First-principles data

formula	symmetry	system	theory	result	experiment
monoclinic NiCu₂Al₃	P2/m, monoclinic	Li substitutional on Ni, 1 in 4	PBE	cell parameter a 5.136 Å; b lattice parameter 4.148 Å; unit cell dimension c 7.343 Å; average distance from the dopant site to its 8 nearest neighbors 2.615 Å; relative change in volume per atom 1.416 %	-
MoWSe4	P-6m2	S substituting for Se (next to 3 Mo), 1 in 16	PBE+D3(BJ)	cell parameter a 3.268 Å; unit cell dimension c 12.71 Å; average distance from the dopant site to its 3 nearest neighbors 2.405 Å; relative change in volume per atom -0.719 %	-
ilmenite-type MgGeO₃	-	-	PBE	cell parameter a 5.011 Å; unit cell dimension c 13.93 Å	a = 4.933, c = 13.734 Å (ilmenite type, high-pressure phase)
WAs2	C2/m	-	PBEsol	cell parameter a 9.070 Å; b lattice parameter 3.303 Å; unit cell dimension c 7.672 Å; volumetric mass density 11.04 g/cm^3; mean nearest-neighbor separation 2.540 Å; ∠(a, c) of the conventional cell 119.2 degrees	a = 9.085, b = 3.318, c = 7.69 Å (powder, X-ray diffraction, on the paper's own axes)